We ran HSE06 on YZrNO2 [I212121] (at 8 GPa) and found that its cell volume per atom is 12.7 Å3/atom.
When In3Ag2Co2Sb3 [P3m1, #156] (-1.2% uniaxial strain along [1-100]) is calculated with PBEsol, the cell volume per atom is 20.6 Å3/atom.
We ran LDA on MgYRh2Ga2 [P-3m1] and found that its cell volume per atom is 16.7 Å3/atom.
When TiTaCr2C4 [R-3m, #166] is calculated with PBEsol, the cell volume per atom is 9.3 Å3/atom.
When Sr2MgO2I2 [C2/m, #12] (+2% biaxial strain in the (001) plane) is calculated with PET-OMat-S (machine-learned potential), the cell volume per atom is 26.1 Å3/atom.
We ran PBEsol on SrMg6Zn4 [P-6m2, #187] and found that its cell volume per atom is 20.8 Å3/atom.
When Ag6Ge2O7 [P2_1, #4] (-2% uniaxial strain along [001]) is calculated with r2SCAN, the cell volume per atom is 14.5 Å3/atom. Experimentally, unstrained Ag6Ge2O7 (P21) has a volume of 14.50 Å³/atom (diffraction).
When Mo2Co [I4/mcm, #140] is calculated with r2SCAN, the cell volume per atom is 13.9 Å3/atom.
We ran r2SCAN+D3(BJ) on BiZnPTe [R-3m, #166] and found that its cell volume per atom is 25.8 Å3/atom.
We ran vdW-DF3-opt2 on CuAgF2 [Pmma, #51] and found that its cell volume per atom is 12.5 Å3/atom.
When Pb2Mg6Se7S [Cm, #8] is calculated with r2SCAN, the cell volume per atom is 22.5 Å3/atom.
We ran r2SCAN on Ru7Al3 [C2/m] (at 8 GPa) and found that its cell volume per atom is 13.2 Å3/atom.
When PbMoO4 [I4_1/a, #88] (at 16 GPa) is calculated with PBEsol, the cell volume per atom is 12.5 Å3/atom. In experiments on PbMoO4 (I41/a) at ambient pressure, the volume is 14.90 Å³/atom (diffraction).
When Rh2O3(II)-type Fe2O3 [Pbcn, #60] is calculated with PBEsol (remark: doubtful), the cell volume per atom is 8.2 Å3/atom. Experimentally, Fe2O3 (R-3c) has a volume of 10.09 Å³/atom (diffraction).
When PdNiSn6 [P-1, #2] is calculated with PBEsol, the cell volume per atom is 23.4 Å3/atom.
We ran PET-OMat-S (machine-learned potential) on Ca6AlFeO2 [Fm-3m, #225] and found that its cell volume per atom is 22.9 Å3/atom.
When EuCu2Al [R-3m] is calculated with r2SCAN, the cell volume per atom is 19.9 Å3/atom.
We ran r2SCAN+D3(BJ) on AgBiSb2Te4 [Pmmm, #47] and found that its cell volume per atom is 29.8 Å3/atom.
When Rb2HCl [P4/mmm, #123] is calculated with PBEsol, the cell volume per atom is 32.2 Å3/atom.
We ran MACE-MPA-0+D3(BJ) (machine-learned potential) on C2H6Cl5TaTe [Cmc2_1, #36] and found that its cell volume per atom is 18.1 Å3/atom. In the lab, it shows a volume of 17.25 Å³/atom (100 K, diffraction).
We ran r2SCAN on Ru3Rh [Pmm2, #25] and found that its cell volume per atom is 13.6 Å3/atom.
When TiSHCl [R3m] (-1.6% biaxial strain in the (0001) plane) is calculated with r2SCAN+D3(BJ), the cell volume per atom is 14.2 Å3/atom.
When ScB3N4 [Cm, #8] is calculated with rev-vdW-DF2, the cell volume per atom is 9.0 Å3/atom.
When WMo3S2Se6 [P3m1, #156] is calculated with rev-vdW-DF2, the cell volume per atom is 19.8 Å3/atom.